DFT results

PET-OMat-S (machine-learned potential) predicts that Fe₄CoPdNi₂ (Amm2) (under biaxial strain of +1.5% in the (001) plane) has a strain energy E_s of 3.759 meV atom⁻¹ and a mean in-plane stress σ_∥ (positive = tensile) of 3.314 GPa.
GGA-PBEsol gives ordered BaZr₀.₅Ti₀.₅O₃ (P4/mmm) (under uniaxial strain of -1.6% in the [110] direction) a calculated smallest valence-to-conduction band gap at the same k-point of 1.934 eV.
GGA-PBEsol gives Ge₅Si₇ (P3m1) (under uniaxial strain of -2% in the [11̄00] direction) a strain energy E_s of 3.654 meV atom⁻¹ and a uniaxial stress (+ tensile, − compressive) of -2.792 GPa.
GGA-PBE predicts that Hf2ZrTiO8 (P-42m) (-1% uniaxial strain along [110]) has a calculated energy band gap of 3.37 eV.
GGA-PBEsol predicts that alpha-tungsten trioxide (P4/nmm) has a cell volume per atom of 13.9 A^3/atom. When it is measured, the volume is 13.83 Å³/atom (diffraction).
LDA predicts that Ga₅AlAs₆ (R3) (under biaxial strain of +2.4% in the (0001) plane) has a calculated energy band gap of 0.00 eV.
r²SCAN gives SnSrTa₂O₆ (P4/mmm) a formation energy of -2.59 eV atom⁻¹.
GLLB-SC gives tetragonal BaO2 (I4/mmm) (+2% biaxial strain in the (110) plane) a calculated smallest valence-to-conduction band gap at the same k-point of 5.627 eV.
LDA gives TiPtSe4 (P2/m) (remark: doubtful: it includes the strain energy of another functional's geometry) a formation energy of -0.68 eV atom⁻¹.
GGA-PBE gives tetragonal CuMnAs (P4/nmm) (+1.5% biaxial strain in the (001) plane) a (001) out-of-plane strain of -1.047 %.
MACE-MPA-0 (machine-learned potential) gives Nb3WNi4Si4 (Pm) a G_H of 99.97 GPa, an E_VRH of 259.8 GPa, an isotropic Poisson ratio (VRH) of 0.299, a polycrystalline longitudinal sound velocity of 6.448 km/s, a v_t (polycrystal) of 3.450 km/s and a Debye temperature from elastic wave velocities of 483.7 K.
SCAN gives yttrium monotelluride (P6̄m2) (remark: doubtful: it includes the strain energy of another functional's geometry) a formation energy of -1.44 eV atom⁻¹.
GGA-PBE predicts that La₂RuAlO₆ (P4/mmm) has a cell volume per atom of 11.8 A^3/atom.
LDA gives PtSiCSn (P3m1) an electronic density of states near the Fermi level (within about 0.2 eV) of 0.291 states/eV per atom.
r²SCAN predicts that ScNb3 (P2/m) (-3% uniaxial strain along [100]) has an electronic density of states near the Fermi level (within about 0.2 eV) of 1.210 states/eV per atom.
PET-OMAD-S (machine-learned potential) predicts that Cs₂TlPb₃I₉ (P3̄m1) has a cell volume per atom of 48.4 A^3/atom.
LDA gives Al2AsBi (R3m) (on the lattice of Al2SbBi) a nearest-neighbor distance averaged over all atoms of 2.614 Å and a mean As-site bond distance (CN = 4) of 2.619 Å.
non-SCC DFTB+LJ (tight binding) gives h-boron nitride ([112̄0]–[11̄00] shear strain: +2.25%) an average electron effective mass of 0.58 m_0.
GGA-PBE predicts that silver plumbite (C2/c) (uniaxial strain ∥ [100]: -3%, transverse dimensions constant) has an average electron effective mass of 0.51 m_0.
GGA-PBE predicts that wurtzite magnesium telluride has a cell volume per atom of 34.5 A^3/atom. In the lab, it shows a volume of 32.42 Å³/atom (diffraction).
LDA predicts that La₂TiRuO₆ (P4/mmm) has a formation energy of -3.08 eV atom⁻¹.
GGA-PBE gives PtIrNi₂Si₄ (Pm) a cell volume per atom of 13.7 A^3/atom.
GGA-PBE gives GaSn₃ (Fm3̄m) (remark: doubtful) a ⟨v_F⟩ of 9.229 10⁵ m/s.
PET-OMat-S (machine-learned potential) gives Y4CdAs4S (R3m) (remark: without LO-TO splitting) an ω_max(Γ) of 307 1/cm.
rSCAN gives YSc₂InN₄ (Pmm2) (under biaxial strain of +2% in the (001) plane, other dimensions fixed) a hole effective mass m_h* harmonically averaged over directions of 0.392 m_0, a strain energy E_s of 13.62 meV atom⁻¹ and a mean in-plane stress σ_∥ (positive = tensile) of 8.811 GPa.
MACE-MPA-0+D3(BJ) (machine-learned potential) predicts that AgLiCl₂ (R3̄m) (under uniaxial strain of -0.5% in the [0001] direction) has a strain energy E_s of 0.059 meV atom⁻¹ and a uniaxial stress (+ tensile, − compressive) of -0.196 GPa.
GGA-PBEsol gives ordered Ga₀.₅Al₀.₅P (R3m) (under biaxial strain of +3% in the (0001) plane) a lattice parameter along the a axis of 3.973 Å, a unit-cell parameter c of 18.62 Å, a mass per unit volume of 3.105 g/cm^3, a nearest-neighbor distance averaged over all atoms of 2.367 Å, a minimum first-shell coordination distance d_min of Ga of 2.366 Å and a first-shell Ga bond distance (max.) of 2.411 Å.
GGA-PBE gives In2Al5 (R-3m) a lattice parameter along the a axis of 3.079 Å, a unit-cell parameter c of 50.70 Å, a mass per unit volume of 4.363 g/cm^3, a nearest-neighbor distance averaged over all atoms of 2.891 Å, a minimum first-shell coordination distance d_min of In of 3.079 Å and a first-shell In bond distance (max.) of 3.146 Å.
PBEsol+U predicts that Li₂TiWO₆ (R3) (under uniaxial strain of -0.75% in the [0001] direction) has a calculated smallest valence-to-conduction band gap at the same k-point of 2.987 eV.
GGA-PBE predicts that Sc₃Y₂N₅ (R3̄m) has a formation energy of -1.79 eV atom⁻¹.
r²SCAN predicts that TaWN₂ (Cm) (under biaxial strain of +0.8% in the (001) plane) has a lattice parameter along the a axis of 17.02 Å, a cell length b of 3.135 Å, a unit-cell parameter c of 5.568 Å, a mass per unit volume of 13.17 g/cm^3, a nearest-neighbor distance averaged over all atoms of 2.019 Å and a minimum first-shell coordination distance d_min of Ta of 2.003 Å.
PET-OMAD-S (machine-learned potential) predicts that ordered AlAs₀.₅Sb₀.₅ (R3m) has a G_H of 31.23 GPa, an E_VRH of 79.15 GPa, a C11 of 102.2 GPa, a C12 of 33.68 GPa, a C13 of 31.68 GPa and a C33 of 111.7 GPa.